Rb<sub>2</sub>O in Pnma, no. 62 | PET-OMAD-S (machine-learned potential) | volume 23.5 Å3/atom; vs measured: Rb2O (Fm-3m): volume 25.52 Å³/atom (diffraction)
IrB<sub>2</sub> in Pmmn, no. 59 | LDA (VWN) | N(E) within ~0.2 eV of E<sub>F</sub> 0.272 states/eV per atom
Cs2UO4 in I4/mmm, +2.25% biaxial strain in the (001) plane | HSE06+BSE (remark: doubtful: the k-points may have missed a band edge, or a crossing of bands) | energy of the lowest optically active exciton 3.109 eV
Ag<sub>3</sub>CuRu<sub>2</sub> in Amm2, no. 38 | PBEsol | volume 14.8 Å3/atom
LuZrSbO6 in P312, on the lattice of LaZrSbO6 | PBEsol | average nearest-neighbor distance 2.087 Å | avg. NN distance at the Lu site (6 neighbors) 2.376 Å
C16H4F6As2S2 in P-1 | r²SCAN (remark: doubtful: it includes the strain energy of another functional's geometry) | formation energy per atom -0.32 eV per atom
YIr<sub>3</sub>Si<sub>2</sub> in P6/mmm, no. 191 | LDA (remark: without LO-TO splitting) | maximum zone-center phonon frequency (no LO-TO splitting) 483 cm^-1
SrMgO<sub>4</sub> in C2, no. 5, +1.5% biaxial strain in the (100) plane, other dimensions held | AM05 | computed smallest valence-to-conduction band gap at the same k-point 3.289 eV
Ti<sub>3</sub>MoCoAl<sub>5</sub> in P4mm, no. 99 | r²SCAN | density 4.842 g/cm3 | average nearest-neighbor distance 2.683 Å | cell length a 2.789 Å | unit-cell edge length c 19.11 Å | avg. NN distance at the Mo site (12 neighbors) 2.806 Å
AuAg in I4<sub>1</sub>/amd, no. 141, started as Fddd | WC | volume 17.1 Å3/atom
InBPSb in P3m1 | HSE06 | computed band-gap energy 0.84 eV
Tl2Mn3Se4 in Fmmm | LDA (remark: not the ground state) | largest on-site spin moment 2.909 μB
ordered GeSe<sub>0.5</sub>Te<sub>0.5</sub>, ultrathin sheet, +3% uniaxial strain along a shortest lattice vector, other dimensions held | PBEsol | strain energy 5.906 meV per atom | 2D uniaxial stress σ (positive in tension) 1.495 N/m
Mg<sub>2</sub>Hf<sub>2</sub>Pt<sub>4</sub>SbAs<sub>3</sub> in C2, no. 5, -0.8% biaxial strain in the (001) plane | PBEsol | volume 19.3 Å3/atom
Ca<sub>3</sub>GeSe<sub>4</sub> in P4/mmm, no. 123 | MACE-MPA-0 (machine-learned potential) | single-crystal elastic constant C44 23.19 GPa | Poisson's ratio (Voigt–Reuss–Hill average) 0.239 | longitudinal acoustic velocity (polycrystalline average) 4.775 km s⁻¹ | isotropic aggregate V<sub>S</sub> 2.798 km s⁻¹ | θ<sub>D</sub> from the mean sound velocity 312.4 K
Ta<sub>2</sub>Ir<sub>5</sub>Co in Amm2, no. 38 | PBEsol+DMFT | largest screened d-shell local moment in the paramagnetic phase 0.222 μB | largest equal-time local magnetic moment of any d shell 1.489 μB | quasiparticle mass enhancement 1.159